| Formula | Space group | Case | Functional | Result | experiment |
|---|---|---|---|---|---|
| AlCoCuTi | P4mm, No. 99 | - | SCAN | heat of formation -0.42 eV atom⁻¹ | - |
| CoF5Rh | C2/c, No. 15 | - | PBE+U | V/N 13.2 Å^3/atom | - |
| VNb2TaO8 | P2/m | +2% uniaxial strain along [100] | PBE | computed Eg 0.00 eV | - |
| strontium selenide | Fm-3m, No. 225 | - | PBEsol | electron effective mass 0.36 m_0 | - |
| ZrTi5N4O6 | Cm | - | PBE | electron effective mass 1.25 m_0 | - |
| In2Pt | Fm-3m, No. 225 | - | PET-OMat-S (machine-learned potential) | V/N 22.5 Å^3/atom | volume 21.48 Å³/atom (diffraction) |
| HfN5Nb2Zr2 | Immm, No. 71 | +1% biaxial strain in the (001) plane | PBEsol | cell length a 3.179 Å; cell parameter along the b axis 4.521 Å; lattice parameter c 15.72 Å; ρ 9.066 g/cm³; ⟨dNN⟩ 2.218 Å; minimum first-shell coordination distance d_min of Nb 2.195 Å | - |
| MgO2Zn | R-3m, No. 166 | -1.2% uniaxial strain along [0001] | rigid-ion Morse (force field) | V/N 9.2 Å^3/atom | - |
| GeNi4Si3 | R3, No. 146 | - | PET-OMat-S (machine-learned potential) | lowest optical phonon frequency at Γ (imaginary shown as negative) 105.3 1/cm | - |
| S3TeZr2 | P3m1, No. 156 | +3% biaxial strain in the (0001) plane | LDA | near-Fermi-level density of states (DOS, window half-width ≈ 0.2 eV) 0.389 states/eV per atom | - |
| B1 indium nitride | - | on the lattice of ScN | PET-OMAD-S (machine-learned potential) | G_VRH 134.3 GPa; E_Hill 350.4 GPa; elastic stiffness coefficient c11 498.6 GPa; elastic stiffness coefficient c12 199.5 GPa; elastic stiffness coefficient c44 124.9 GPa; νH 0.305 | - |
| TiSSe | P3m1 | - | PBE+D3(BJ) | V/N 19.4 Å^3/atom | - |